{"formula": "orthorhombic perovskite BaZrS3", "xc": "revPBE+D3", "static dielectric constant ε0": 65.9, "experiment": "static permittivity 80 (distorted perovskite (GdFeO3 type), single crystal, impedance spectroscopy)"}
{"formula": "Ni2Si", "sg": "Pnma", "xc": "DFT-LDA", "stiffness matrix element C33 [GPa]": 382, "stiffness matrix element C44 [GPa]": 62.9, "stiffness matrix element C66 [GPa]": 74.1}
{"formula": "bromellite (BeO)", "xc": "rev-vdW-DF2", "remark": "without LO-TO splitting", "highest phonon wavenumber at q = 0 (without LO–TO splitting) [cm^-1]": 875, "experiment": "highest zone-centre phonon 1097 cm⁻¹ (bromellite, Raman)"}
{"formula": "osbornite (TiN)", "xc": "MS2", "bulk modulus [GPa]": 301, "experiment": "bulk modulus 318 GPa (rock-salt)"}
{"formula": "zinc blende BeTe", "xc": "MS2", "E_form [eV atom⁻¹]": -0.47}
{"formula": "ilmenite-type MgSiO3", "xc": "BEEF-vdW", "lattice parameter along the a axis [Å]": 4.789, "lattice parameter c [Å]": 13.748, "experiment": "a = 4.735, c = 13.576 Å (akimotoite (ilmenite type), 298 K, after decompression from high-pressure run)"}
{"formula": "Cs2HfF6", "sg": "P-3m1, no. 164", "xc": "HSE06+D3", "calculated band gap [eV]": 9.61}
{"formula": "rutile MnF2", "xc": "PBE+D3", "remark": "D3 may have made this false", "stiffness matrix element C33 [GPa]": 154, "stiffness matrix element C44 [GPa]": 25.8, "stiffness matrix element C66 [GPa]": 66.1, "experiment": "C33 167.6 GPa (rutile, single crystal, resonance frequency), C44 31.85 GPa (rutile, single crystal, 300 K, ultrasonic velocity), C66 67.7 GPa (rutile, single crystal, ultrasonic light diffraction)"}
{"formula": "rock-salt LiBr", "sg": "Fm-3m", "case": "on the r2SCAN structure", "xc": "r2SCANh", "calculated direct band gap [eV]": 6.49, "experiment": "band gap 7.95 eV (NaCl structure)"}
{"formula": "jacobsite (MnFe2O4)", "xc": "r2SCAN+rVV10", "total magnetic moment per atom [μB/atom]": 0.71, "experiment": "saturation moment per atom 0.657 μB (spinel)"}
{"formula": "Cs2HgSe2", "sg": "Pbam, no. 55", "xc": "r2SCAN, corrected for spin-orbit coupling", "calculated band gap [eV]": 2.20, "experiment": "optical gap 2.9 eV (powder, diffuse reflectance onset)"}
{"formula": "Zn3In2S6", "sg": "P3m1", "xc": "HSE06 hybrid DFT", "E_form [eV atom⁻¹]": -0.77}
{"formula": "magnesite (MgCO3)", "sg": "R-3c, no. 167", "xc": "optB88-vdW", "E_form [eV atom⁻¹]": -2.24, "experiment": "formation enthalpy -1112 kJ/mol (298.15 K, reversed phase equilibrium)"}
{"formula": "BaAg2SnS4", "sg": "I222", "xc": "vdW-DF3-opt2", "lattice parameter along the a axis [Å]": 6.845, "lattice parameter b [Å]": 7.161, "lattice parameter c [Å]": 8.071, "experiment": "a = 6.854, b = 7.127, c = 8.117 Å (diffraction, on the paper's own axes)"}
{"formula": "GdPd", "sg": "Cmcm, no. 63", "xc": "r2SCAN+rVV10", "V/N [Å3/atom]": 22.5, "experiment": "volume 22.41 Å³/atom (diffraction)"}
{"formula": "γ-Ni2SiO4", "xc": "optB86b-vdW", "lattice parameter along the a axis [Å]": 8.071, "experiment": "a = 8.045 Å (spinel)"}
{"formula": "CuAl2-type Fe2B", "xc": "r2SCAN+D3", "E_form [eV atom⁻¹]": -0.26, "experiment": "formation enthalpy -71.13 kJ/mol (298 K)"}
{"formula": "cubic CdTe", "xc": "SCAN", "remark": "without LO-TO splitting", "highest phonon wavenumber at q = 0 (without LO–TO splitting) [cm^-1]": 136, "experiment": "highest zone-centre phonon 141 cm⁻¹ (Raman scattering)"}
{"formula": "CoSb2O6", "sg": "P42/mnm", "xc": "revPBE", "E_form [eV atom⁻¹]": -1.06}
{"formula": "Cs2AgF4", "sg": "Cmce", "case": "on the r2SCAN structure", "xc": "r2SCAN with independent particles and HSE06's gap, where absorption reaches 1 per μm", "remark": "by direct transitions alone, 0.46 eV above the indirect gap", "calculated optical bandgap [eV]": 2.88, "experiment": "Cs2AgF4 (phase not stated): optical gap 2.2 eV (charge-transfer absorption, optical absorption)"}
{"formula": "EuIn2As2", "sg": "P6_3/mmc, no. 194", "xc": "LAK", "total magnetic moment per atom [μB/atom]": 1.40, "experiment": "saturation moment per atom 1.38 μB (single crystal, in a saturating field, 2 K, magnetization isotherm)"}
{"formula": "berthierite (FeSb2S4)", "sg": "Pnma, no. 62", "xc": "B3LYP", "V/N [Å3/atom]": 26.0, "experiment": "volume 21.77 Å³/atom (diffraction)"}
{"formula": "TlAsSe2", "sg": "P2_1/c, no. 14", "xc": "rVV10", "E_form [eV atom⁻¹]": -0.23}
{"formula": "rock salt PbSe", "xc": "r2SCAN-L", "TO phonon wavenumber at the Brillouin zone centre [cm^-1]": 28.4, "experiment": "zone-centre TO phonon 44 cm⁻¹ (300 K)"}
{"formula": "Ni2HfGa", "sg": "Fm-3m, no. 225", "case": "on the r2SCAN structure", "xc": "RPA", "atomisation energy per atom [eV atom⁻¹]": 4.95}
{"formula": "MgCu2-type CeAl2", "xc": "r2SCANh", "lattice parameter along the a axis [Å]": 8.056, "experiment": "a = 8.06 Å (C15 (Cu2Mg type), diffraction)"}
{"formula": "hcp Re", "sg": "P63/mmc", "xc": "vdW-DF-cx", "V/N [Å3/atom]": 14.6, "experiment": "volume 14.71 Å³/atom (diffraction)"}
{"formula": "nickelphosphide (Ni3P)", "xc": "PET-MAD, Reuss's bound at 300 K, on a structure that the potential relaxed and DFT didn't", "bulk modulus [GPa]": 184, "experiment": "bulk modulus 195 GPa (295 K, synchrotron XRD in a diamond anvil cell with neon)"}
{"formula": "Pb7Bi4Se13", "sg": "C2/m, no. 12", "case": "on the r2SCAN+rVV10 structure", "xc": "B3LYP", "calculated band gap [eV]": 1.41, "experiment": "band gap 0.29 eV (monoclinic)"}
{"formula": "α-MoO3", "xc": "HSEsol", "remark": "without LO-TO splitting", "highest phonon wavenumber at q = 0 (without LO–TO splitting) [cm^-1]": 1111, "experiment": "highest zone-centre phonon 1000 cm⁻¹ (298 K, b_u Mo-O1 stretch, infrared spectroscopy)"}
{"formula": "alpha-Al2O3", "case": "on the r2SCAN structure", "xc": "r2SCAN with independent particles and G0W0's gap, where absorption reaches 1 per μm", "calculated optical bandgap [eV]": 9.67, "experiment": "band gap 8.8 eV (α (sapphire))"}
{"formula": "Ca2Fe2O5", "sg": "Pnma", "xc": "B3LYP", "remark": "in its own antiferromagnetic order", "total magnetic moment per atom [μB/atom]": 0.00}